Simulation summary

According to PET-OMat-S+D3(BJ) (machine-learned potential), Mg₃ZnSn₂O₈ [P-3m1] (remark: without LO-TO splitting) has a highest zone-center phonon of 715 cm⁻¹.
According to rVV10, Ga₆Se₅S [P3m1] (remark: without LO-TO splitting) has a highest zone-center phonon of 304 cm⁻¹.
At the rVV10 level, Sn3Ge3Se2Te4 [Cm] (at 6 GPa) (remark: without LO-TO splitting) shows a highest zone-center phonon of 171 cm⁻¹.
According to GFN1-xTB (tight binding), Rh₇Ga [Fm-3m] (remark: without LO-TO splitting) has a highest zone-center phonon of 256 cm⁻¹.
At the DFT-PBEsol level, scheelite CaWO₄ (+1% axial strain in the [001] direction) (remark: without LO-TO splitting) shows a highest zone-center phonon of 906 cm⁻¹. Experiment gives unstrained CaWO4 (I41/a) a highest zone-centre phonon of 910 cm⁻¹ (spontaneous Raman).
According to DFT-PBEsol, NiAgTe [P4/nmm] (remark: without LO-TO splitting) has a highest zone-center phonon of 188 cm⁻¹.
According to DFT-PBEsol, Ge3Si4 [R3m] (remark: without LO-TO splitting) has a highest zone-center phonon of 492 cm⁻¹.
At the DFT-PBEsol level, ZnCrF₆ [R-3] (remark: without LO-TO splitting) shows a highest zone-center phonon of 627 cm⁻¹.
At the SG4 level, Mg₃Cu₂In [P4/mmm] (remark: without LO-TO splitting) shows a highest zone-center phonon of 266 cm⁻¹.
At the DFT-PBEsol level, LaGaSe₂ [P2₁] ((001)-plane biaxial strain: +1%) (remark: without LO-TO splitting) shows a highest zone-center phonon of 218 cm⁻¹.
According to Stillinger-Weber (force field), Cd₃Zn₂S₄Se [R3m] (remark: without LO-TO splitting) has a highest zone-center phonon of 444 cm⁻¹.
According to DFT-r2SCAN, GaAl₄PSb₄ [R3m] (remark: without LO-TO splitting) has a highest zone-center phonon of 421 cm⁻¹.
According to DFT-HSE06, HfIrGe [P-6m2] (remark: without LO-TO splitting) has a highest zone-center phonon of 247 cm⁻¹.
According to DFT-HSE06, Sr₂AuAg [P4/mmm] (remark: without LO-TO splitting) has a highest zone-center phonon of 120 cm⁻¹.
At the PET-OMat-S (machine-learned potential) level, MnPtBr6 [R-3] (remark: not the ground state; without LO-TO splitting) shows a highest zone-center phonon of 198 cm⁻¹.
According to vdW-DF3-opt2, NaIrTe₂ [P6₃/mmc] (remark: without LO-TO splitting) has a highest zone-center phonon of 179 cm⁻¹.